First-principles data

Crystal & Symmetry & System & Method & Result & expt. \\
\hline
tungsten phosphide WP & #187 & neutral V_W defect, in the tungsten-rich limit, using a cell of 36 atoms & SevenNet-0 (machine-learned potential) & energy of formation 0.46 eV & - \\
niobium nitride NbN & - & (10-10)-cut slab, ≈8 Å thick, Nb → Hf substitution at the outermost Nb sites & PBE & mean nearest-neighbour (NN) spacing 2.171 Å; distance between the outermost atomic planes 6.609 Å; distance from a substituted site to the nearest host atom in the film 2.160 Å & - \\
HfTiC2 & Pmmn & (010) surface, 9.1 Å film & PBE & work function 4.14 eV & - \\
Cs2Li2Br3Cl & #99 & - & PBE & calculated density 3.436 g/cm³; mean nearest-neighbour (NN) spacing 2.798 Å; length of lattice vector a 5.192 Å; cell length c 9.946 Å; mean shortest distance from Br to any other atom 2.659 Å; mean shortest distance from Cl to any other atom 2.339 Å & - \\
gallium aluminum oxide GaAlO3 & #148 & (10-11) slab, film 8.1 angstroms in thickness & HSE06@PBE & computed band gap E_g 4.59 eV & GaAlO3 (alloy, R-3c): band gap = 6.45 eV (film, XPS energy-loss onset) \\
Nb2SnWS4Se4 & Pmm2 & - & LDA & density of electronic states g(E) within roughly 0.4 eV on either side of the Fermi level 0.457 states/eV per atom & - \\
hafnium tin sulfide HfSnS4 & #74 & (110) slab, film 7.7 angstroms in thickness & PBEsol & E_vac − E_CBM 5.28 eV & - \\
hafnium antimonide Hf3Sb & #194 & (0001) slab, film 7.7 angstroms in thickness & PBE & surface formation energy 1.20 J/m² & - \\
indium gallium aluminum phosphide In2Ga3AlP6 & #8 & Cd_In defect (site 2 of 2), 16.7% Cd-doped & r²SCANh & computed max. energy gap near E_F 1.266 eV; computed energy of the lowest unoccupied state relative to the highest occupied state 0.105 eV; cell spin magnetic moment 1 Bohr magnetons; max. atomic spin moment m_s 0.098 Bohr magnetons & - \\
hafnium titanium carbide Hf2TiC3 & #71 & (001) slab, film 9.6 angstroms in thickness & PBEsol & density of electronic states g(E) within roughly 0.2 eV on either side of the Fermi level 0.258 states/eV per atom & - \\
ordered Ge0.5Si0.5O2 & #31 & (100) slab, film 4.2 angstroms in thickness & HSE06@PBE & computed lowest direct band-gap energy E_dir 1.881 eV & - \\
Mo3CrN4 & P-6m2 & - & PET-OMat-S (machine-learned potential) & heat of formation -0.49 eV/atom & - \\